Calculated properties

SnZrS₄, two-dimensional crystal, same cell size and shape as ZrSnSe₄ by DFT (LDA) -> computed energy gap 0.2 eV
ZnHg₂Pd in Pmm2, (001)-plane biaxial strain: -1.5% by DFT-PBEsol -> computed energy gap 0.0 eV
NbVN2 in P3m1, +1% biaxial strain in the (0001) plane by AM05 -> computed energy gap 0.0 eV
HfSiO4 in F-43m by GW (G0W0 from PBE) -> computed energy gap 7.0 eV; vs experiment: HfSiO4 (amorphous): band gap = 6.0 eV
MgTe in F-43m, at 3 GPa by GW (G0W0 from PBE) -> computed energy gap 3.9 eV; vs experiment: MgTe (F-43m) at ambient pressure: band gap = 3.5 eV (quoted in the Experimental column of Table 1)
AlCu in P6̄m2, -1.5% [0001] uniaxial strain by DFT (LDA) -> computed energy gap 0.0 eV; vs experiment: unstrained AlCu (C2/m): band gap = 0 eV (metallic, no gap)
Be2Pd3 in Fmmm by DFT-r2SCAN -> computed energy gap 0.0 eV
ordered AgTa₀.₅Nb₀.₅O₃ in R3̄ by DFT-HSE06 -> computed energy gap 2.8 eV
24R-SiC, +1.5% [112̄0] uniaxial strain by GFN1-xTB (tight binding) -> computed energy gap 2.0 eV; vs experiment: unstrained SiC (24R, R3m): band gap = 2.73 eV (indirect, exciton energy gap (exciton binding energy not added), low temperature, optical absorption and luminescence)
NbCrCSi in R3m, (0001)-plane biaxial strain: -0.8% by DFT-PBEsol -> computed energy gap 0.0 eV
Ta₂ScYO₈ in P2, (001)-plane biaxial strain: +1% by GW (G0W0 from PBE) (remark: doubtful: the k-points may have missed a band edge, or a crossing of bands) -> computed energy gap 5.9 eV
rock-salt GeTe, P = 2 GPa by PBE0 (remark: doubtful: the step to a band edge, which was taken from another method's bands, may not hold here) -> computed energy gap 0.8 eV; vs experiment: GeTe (amorphous) at ambient pressure: optical gap = 0.7 eV (298 K, Tauc gap)
WMnO₄ in P2/c, magnetic ordering: ferromagnetic by DFT-HSE06 -> computed energy gap 2.2 eV
ReMoS₃Te in P3m1, -1.5% (0001) biaxial strain, out-of-plane dimension fixed by DFT (LDA) -> computed energy gap 0.0 eV
ordered Hf₀.₂₅Zr₀.₂₅Ti₀.₅O₂ in I4̄ by PBE0 -> computed energy gap 5.5 eV
CuScSiO4 in I212121, at 3 GPa by DFT-PBEsol (remark: doubtful: it relaxed to a cell whose proportions differ from the given one's by over 8%) -> computed energy gap 1.4 eV